CaCu5 (P6/mmm): theory against experiment

Lattice constant a
- calculated, PBEsol: 5.021 Å
- calculated, PBE: 5.123 Å
- calculated, r²SCAN: 5.068 Å
- measured: 5.09 Å (CaCu5 type)
- measured: 5.092 Å (CaCu5 type, at 83.1 at.% Cu)
- measured: 5.082 Å
- measured: 5.1 Å (CaCu5 type)

Melting point
- calculated, PBEsol: 1265 K
- measured: 1223 K

Lattice constant c
- calculated, r²SCAN: 3.991 Å
- calculated, PBE: 4.047 Å
- calculated, PBEsol: 3.986 Å
- measured: 4.086 Å (CaCu5 type, at 83.1 at.% Cu)
- measured: 4.1 Å (CaCu5 type)
- measured: 4.09 Å (CaCu5 type)
- measured: 4.078 Å (CaCu5 type)